Calculated properties

Crystal  Space group  System  Functional  Remark  Result  experiment
tantalum(III) nitride  P6_3/mmc  -  DFT (LDA)  -  electronic density of states near the Fermi level (within about 0.2 eV) 0.259 states/eV per atom  -
Ba3HfNb2O9  P4/mmm  -  LAK  doubtful: it includes the strain energy of another functional's geometry  ΔEf -3.29 eV atom⁻¹  -
Hf2CuZnSi4  P-4m2  -  PET-OMAD-S (machine-learned potential)  -  bulk elastic modulus 129 GPa  -
lithium scandium oxide  P6_3/mmc  -  vdW-DF-C09  -  volume per atom 12.5 Å³/atom  -
Mg2TiSiO6  R-3  R-3-ordered, unlike-pair fraction 100%  DFT-HSE06  -  computed band-gap energy 5.03 eV  -
FeCo7  Cmm2  -  PET-OMat-S (machine-learned potential)  -  ΔEf 0.01 eV atom⁻¹  -
CuAu-ordered GaAlN2  -  (110) plane strained biaxially by -1%  DFT-PBE  -  lowest ω_opt(Γ) (< 0 if imaginary) 251.3 cm⁻¹; direction-averaged optical dielectric constant 5.196  Al0.5Ga0.5N (alloy, P63mc): electronic permittivity = 4.4 (film, in the basal plane, infrared ellipsometry)
In4P2NSb  R3m  -  DFT (LDA)  -  ΔEf 0.00 eV atom⁻¹  -
AlBNAs  P-6m2  -  PET-MAD-S 1.6+D3(BJ) (machine-learned potential)  -  isotropic shear modulus μ (Hill approximation) 42.21 GPa; polycrystalline Young's modulus (Hill) 107.3 GPa; C11 410.5 GPa; C12 145.1 GPa; C13 1.25 GPa; C33 31.32 GPa  -
YScGa4N6  Cm  (100) plane strained biaxially by -1.6%  DFT-r2SCAN  -  lattice constant a 5.915 Å; b-axis lattice constant 9.953 Å; unit-cell parameter c 5.139 Å; volumetric mass density 5.454 g/cm3; mean distance to the closest neighbouring atom 1.978 Å; minimum first-shell distance around Sc 2.105 Å  -
CrAu4Ag  Cmc21  -  DFT-PBE  -  magnetization M 0.70 μB/atom  -
GaInP2  P3m1  -  GFN1-xTB (tight binding)  without LO-TO splitting  highest optical phonon frequency at Γ 370 cm⁻¹  GaInP2 (alloy, F-43m): highest zone-centre phonon = 372 cm⁻¹ (infrared transmission)
δ-AuSn  P6_3/mmc  sheared by +4.5% between the [0001] and [11-20] axes  DFT-PBE  doubtful: the differences between the cells may be largely numerical noise or rounding; without LO-TO splitting  highest optical phonon frequency at Γ 151 cm⁻¹  -
Li7TaO6  R3  -  MACE-MPA-0 (machine-learned potential)  -  volume per atom 9.6 Å³/atom  -
TaTiAl2  I4/mmm  -  DFT-PBE  -  lowest ω_opt(Γ) (< 0 if imaginary) 128.8 cm⁻¹  -
Ga5P2As2Sb  I-4m2  -  GFN1-xTB (tight binding)  -  isotropic shear modulus μ (Hill approximation) 29.71 GPa; polycrystalline Young's modulus (Hill) 76.76 GPa; C11 107.9 GPa; C12 29.74 GPa; C13 46.85 GPa; C33 90.11 GPa  -